Computed values

PBEsol predicts that Mg3Mn2HgS6 (P3m1) (remark: not the ground state) has a magnetic moment per atom of 0.8 μB/atom. PBEsol gives TiCo2Ge (Fm-3m) (under biaxial strain of +1% in the (110) plane) a magnetic moment per atom of 0.5 μB/atom. As measured, unstrained TiCo2Ge (L2_1, Fm-3m) has a saturation moment per atom of 0.485 μB. SCAN+rVV10 predicts that MnCr2Se4 (P-1) (-3% biaxial strain in (001), no Poisson relaxation) has a magnetic moment per atom of 0.0 μB/atom. HSEsol gives Rb2VI3F (Immm) (on the lattice of K2VI3F) a magnetic moment per atom of 0.4 μB/atom. BEEF-vdW predicts that Cu2MnZrTe4 (Fmm2) has a magnetic moment per atom of 0.0 μB/atom. PBEsol predicts that Fe7Ni (R-3m) has a magnetic moment per atom of 2.1 μB/atom. r2SCAN predicts that TiCoGe (P-62m) (under biaxial strain of +1.2% in the (0001) plane) (remark: doubtful: the cells may be in different spin or electronic states, so their differences needn't come from the stated change) has a magnetic moment per atom of 0.4 μB/atom. WC predicts that Ba2LaRuO6 (R-3) (+2% uniaxial strain along [11-20]) (remark: not the ground state) has a magnetic moment per atom of 0.3 μB/atom. BLYP predicts that BaAg2MoS4 (I222) (remark: not the ground state) has a magnetic moment per atom of 0.2 μB/atom. vdW-DF2 gives Rh5Co (P4/mmm) (at 6 GPa) a magnetic moment per atom of 0.0 μB/atom. PBEsol predicts that Fe2Al3 (I4/mmm) has a magnetic moment per atom of 0.0 μB/atom. r2SCAN0 gives Cs2Pd2CoS4 (Fmmm) a magnetic moment per atom of 0.1 μB/atom. PBEsol+SOC gives ZrVRu2 (P4/mmm) a magnetic moment per atom of 0.2 μB/atom. HSE06 gives Co3NiRu4 (Im-3m) a magnetic moment per atom of 2.0 μB/atom. r2SCAN-L predicts that D019 Mn3Ge (under biaxial strain of +2.4% in the (0001) plane) has a magnetic moment per atom of 2.4 μB/atom. Experimentally, unstrained Mn3Ge (D0_22, I4/mmm) has a saturation moment per atom of 0.23 μB (298 K, composition Mn3.4Ge). HSEsol predicts that LaFe2 (Fd-3m) has a magnetic moment per atom of 1.6 μB/atom. HSE06 gives Ba2Cr2OSe2F2 (I4/mmm) (remark: not the ground state) a magnetic moment per atom of 0.9 μB/atom. r2SCAN+rVV10 gives Mo3TeS8 (R-3m) a magnetic moment per atom of 0.3 μB/atom. AM05 gives BaAg2VS4 (I222) a magnetic moment per atom of 0.1 μB/atom. r2SCAN gives fct FePt a magnetic moment per atom of 1.8 μB/atom. Experiment gives FePt (P4/mmm) a net moment of 1.7 μB/atom. r2SCAN+D3(BJ) predicts that VS2 (R-3m) (under biaxial strain of -0.8% in the (0001) plane) has a magnetic moment per atom of 0.2 μB/atom. PBEsol gives inverse spinel Fe3O4 (P = 5 GPa) (remark: doubtful: the run may have ended in a false, metastable or unconverged electronic or spin state) a magnetic moment per atom of 0.9 μB/atom. As measured, Fe3O4 (magnetite, Fd-3m) at ambient pressure has a saturation moment per atom of 0.586 μB (0 K). PBEsol predicts that Hf2CrN (Immm) (on the lattice of Hf2TiN) has a magnetic moment per atom of 0.5 μB/atom. PBEsol predicts that PtPdCo3Ni (R3m) has a magnetic moment per atom of 1.1 μB/atom.